Crystal	Symmetry	Case	Method	Remark	Result	observed
CoCu	Pm-3m	-	PBE	doubtful: it includes the strain energy of another functional's geometry	ΔE_f 0.3 eV atom⁻¹	-
La3Ag3Si2Ge	P-6	-	PBEsol	doubtful	density of states N(E) averaged over approximately E_F ± 0.2 eV 0.189 states/eV per atom	-
monoclinic BaBiO3	C2/m	-	PBE	-	volume per atom 17 Å³ per atom	volume 16.42 Å³/atom (diffraction)
GeSi5C6	P3m1	(0001) plane strained biaxially by -1.5%	GFN1-xTB (tight binding)	without LO-TO splitting	top zone-centre optical mode 785 cm^-1	-
CdSnO3	R32	-	PBE	-	theoretical direct band gap 0.521 eV	CdSnO3 (Pnma): band gap 3.0 eV (powder)
MoTe2	-	ultrathin sheet	PBE0@PBE	-	E_vac − E_VBM 5.3 eV	-
PbSi3C4	Amm2	-	PET-MAD-S 1.6 (machine-learned potential)	-	ΔE_f 0.3 eV atom⁻¹	-
WTiCN	P-3m1	+1.5% biaxial strain in (0001), no Poisson relaxation	PBEsol	-	average nearest-neighbor distance 2.171 Å; distance from tungsten to the closest atom in its first coordination shell 2.169 Å; maximum distance from W to its first-shell neighbors 2.238 Å	-
FeCoSi4	R-3m	under 15 GPa	r²SCAN	-	density of states N(E) averaged over approximately E_F ± 0.2 eV 0.514 states/eV per atom	-
WCrO4	Immm	applied [001]–[010] shear of +3%	LDA	-	total magnetic moment per atom 0.0 μ_B/atom	-
rhombohedral BaTiO3	R3m	uniaxial strain ε = -3% along [0001]	PBE0	-	theoretical band gap 4.3 eV	unstrained BaTiO3 (tetragonal perovskite): band gap 3.2 eV (approximate value)
GaB2N2P	P3m1	-	LDA	-	orientationally averaged effective hole mass (harmonic average) 0.377 m0	-
HfGeO4	I-4m2	-	LDA	-	bulk modulus B_0 201 GPa	HfGeO4 (I41/a): bulk modulus 242 GPa (high-pressure angle-dispersive powder X-ray diffraction)
Mn3PF12	Im-3m	-	PBE+U	-	volume per atom 16 Å³ per atom	-
Mg2HgZnO4	P4mm	P4mm chemical order, 57% hetero-pairs	PBE	doubtful	density of states N(E) averaged over approximately E_F ± 0.4 eV 0.049 states/eV per atom	-
Ga2AlPAs2	I-4m2	uniaxial strain ε = -0.75% along [100]	PBE0@PBE	-	theoretical direct band gap 2.798 eV	-